ilmenite-type NaNbO3 [R-3] was studied in r2SCAN meta-GGA, where its density equals 4.25 g/cm³, its energy above competing phases equals -49 meV/atom and its cohesive energy equals 5.95 eV/atom. When NaNbO3 (lueshite, Pbcm) is measured, the density is 4.44 g/cm³.
Sr4SbAsO [I4mm] was studied in HSE06 hybrid DFT, where its calculated least direct gap equals 1.82 eV.
Within r2SCAN meta-GGA, TiIrGe [No. 62] is found to have a bulk modulus of 205 GPa.
A (001) slab of MnFeSi2 [No. 4] was studied in r2SCAN meta-GGA, where its surface energy equals 1.89 J/m².
CsCl-type thallium monoiodide [No. 221] was studied in PBE0, where its calculated least direct gap equals 3.26 eV, its calculated band gap with spin-orbit coupling equals 2.07 eV, its density equals 7.13 g/cm³ and its energy above competing phases equals 41 meV/atom. Measurements on it find a density of 7.45 g/cm³ (cubic, calculated from crystal structure). Measurements on TlI (Cmcm) find a band gap of 2.87 eV (single crystal, 2 K, polarised reflectance) and a band gap of 2.8 eV.
Within HSE06 hybrid DFT, ilmenite-type ZnGeO3 [R-3] (temperature: 300) is found to have a lattice thermal conductivity in its best direction at 300 K by the Boltzmann equation in HSE06 of 10.09 W/(m K), a mean lattice thermal conductivity with one isotope of each element at 300 K by the Boltzmann equation in HSE06 of 9.01 W/(m K), a share of the heat-carrying phonons' scattering that is by four-phonon collisions at 300 K by the Boltzmann equation in HSE06 of 10.8 %, a free path beyond which half of the heat is carried at 300 K by the Boltzmann equation in HSE06 of 37.7 nm, a lattice thermal conductivity along a at 300 K by the Boltzmann equation in HSE06 of 10.09 W/(m K) and a lattice thermal conductivity along b at 300 K by the Boltzmann equation in HSE06 of 10.09 W/(m K).
Within QSGW, SbAsTe3 [No. 12] is found to have a least direct gap by QSGW of 0.57 eV.
Ga3AlSb4 [No. 215] was studied in r2SCAN+rVV10 with the gap of HSE06, with independent particles, where its film's extinction coefficient k at 193 nm equals 2.58 and its film's refractive index n at 193 nm equals 0.95.
Within HSE06 hybrid DFT, AgCdAlTe3 [No. 122] is found to have a calculated band gap of 1.73 eV.
InSbTe4 [P-1] was studied in HSE06+D3, where its volume equals 33.4 Å³ per atom.
Ba2CaCoNb2F14 [C2/c] was studied in r2SCAN+U (remark: the magnetic order is undecided), where its largest atomic moment equals 2.60 μB, its magnetisation equals 0.04 T and its lead of parallel spins over the best other order equals -16 meV per magnetic atom.
MgIrO4 [No. 13] was studied in r2SCAN meta-GGA, where its largest atomic moment equals 0.87 μB, its magnetisation equals 0.00 T and its lead of parallel spins over the best other order equals -135 meV per magnetic atom.